We ran DFT-r2SCAN on orthorhombic SrMgGe in Pnma, No. 62 and found that its mass per unit volume is 3.974 g/cm³, its ⟨dNN⟩ is 2.951 Å, its length of lattice vector a is 7.837 Å, its unit-cell parameter b is 4.612 Å, its c-axis length is 8.534 Å and its average Ge-site bond length (9 nearest neighbors) is 3.112 Å. Measurements on SrMgGe (Pnma) find a = 7.8, b = 4.56, c = 8.55 Å (on the paper's own axes).
We ran DFT-HSE06 on tetragonal VZnGa2 in P4/mmm, No. 123 and found that its calculated electronic band gap is 0.00 eV.
We ran DFT-HSE06 on beta-niobium subcarbide and found that its V/N is 13.8 A^3/atom.
We ran r²SCAN+rVV10 on cubic ZrNbAl4 in F-43m, No. 216 and found that its V/N is 16.5 A^3/atom.
When triclinic Ba4Sn2SeS7 in P1, No. 1 is calculated with PBEsol+D3(BJ) (remark: doubtful: it includes the strain energy of another functional's geometry), the formation energy is -1.55 eV/atom.
We ran GW (G0W0 from PBE) on tetragonal Al3BN2P2 in P-4m2, No. 115 (+2.4% biaxial strain in the (001) plane) and found that its calculated electronic band gap is 1.61 eV.
We ran GFN1-xTB (tight binding) on In5P2As3 in Cm and found that its V/N is 27.4 A^3/atom.
When tetragonal LaLuCu2O2S2 in P4mm, No. 99 is calculated with MACE-MPA-0+D3(BJ) (machine-learned potential), the single-crystal elastic constant C44 is 12.63 GPa, the isotropic Poisson ratio (VRH) is 0.357, the longitudinal sound speed in the polycrystalline material is 4.313 km/s, the polycrystalline shear wave velocity is 2.032 km/s and the Debye temperature (elastic) is 276.4 K.
We ran DFT-r2SCAN on WC-type niobium mononitride (-1% biaxial strain in the (10-10) plane) and found that its N(E) within ~0.2 eV of EF is 0.091 states/eV per atom, its elastic strain energy is 5.108 meV per atom and its mean in-plane normal stress in the tension-positive convention is -7.661 GPa.
When rhombohedral CsTlO2 in R-3m, No. 166 (-1.5% biaxial strain in the (0001) plane) is calculated with DFT-r2SCAN, the minimum optical phonon frequency ω_min at the Γ point (imaginary modes negative) is 52.16 cm-1, the ε∞ (isotropic average) is 5.025 and the n_avg (long-wavelength limit, mean over directions) is 2.242.
When rhombohedral Li4BaSb2 in R-3m, No. 166 is calculated with DFT-PBEsol (remark: without LO-TO splitting), the top zone-centre optical mode is 377 cm-1.
When orthorhombic Lu2NiZn in Amm2, No. 38 is calculated with HISS, the calculated electronic band gap is 0.00 eV.
When monoclinic CdGe2O5 in C2/c, No. 15 is calculated with DFT-PBEsol, the ε∞ (isotropic average) is 4.339 and the n_avg (long-wavelength limit, mean over directions) is 2.083.
We ran r²SCAN+SOC on tetragonal ordered Ba0.25Ca0.75S in P4/mmm, No. 123 (at 2 GPa) and found that its V/N is 25.2 A^3/atom.
We ran DFT-PBEsol on orthorhombic La2Ni2AsSb in Amm2, No. 38 and found that its V/N is 21.5 A^3/atom.
We ran SevenNet-l3i5 (machine-learned potential) on cubic Cs2RuBr6 in Fm-3m, No. 225 and found that its longitudinal sound speed in the polycrystalline material is 1.907 km/s, its polycrystalline shear wave velocity is 1.047 km/s and its Debye temperature (elastic) is 104.3 K.
We ran PET-OMAD-S (machine-learned potential) on NbMo in Cmmm and found that its formation energy is -0.06 eV/atom.
We ran MACE-MPA-0 (machine-learned potential) on monoclinic CoPt2 in C2/m, No. 12 and found that its maximum zone-centre phonon frequency ω_max of the modelled cell is 203.1 cm-1.
We ran DFT-HSE06 on AlSiP in P3m1 (-4.5% uniaxial strain along [0001], other dimensions held) and found that its calculated lowest direct band-gap energy E_dir is 2.245 eV.
We ran CHGNet 0.3.0 (machine-learned potential) on tetragonal AlGe2Sb in I-42d, No. 122 (+1.6% biaxial strain in the (001) plane) (remark: doubtful: it relaxed to a cell whose proportions differ from the given one's by over 8%; without LO-TO splitting) and found that its top zone-centre optical mode is 302 cm-1.
When CuAl2-type In2Cu (+1.5% shear strain between [001] and [100]) is calculated with DFT-HSE06, the N(E) within ~0.2 eV of EF is 0.274 states/eV per atom, the elastic strain energy is 0.714 meV per atom and the shear stress component is 0.544 GPa.
When LaBiO2Te in I4mm is calculated with B3PW91, the calculated electronic band gap is 1.82 eV.
We ran DFT-PBEsol on rhombohedral Mg2CdZnTe4 in R3m, No. 160 (remark: doubtful) and found that its ε∞ (isotropic average) is 7.183 and its n_avg (long-wavelength limit, mean over directions) is 2.680.
We ran DFT-PBEsol on zinc-blende cadmium telluride in F-43m, No. 216 (+1.6% uniaxial strain along [110]) and found that its minimum optical phonon frequency ω_min at the Γ point (imaginary modes negative) is 139.5 cm-1.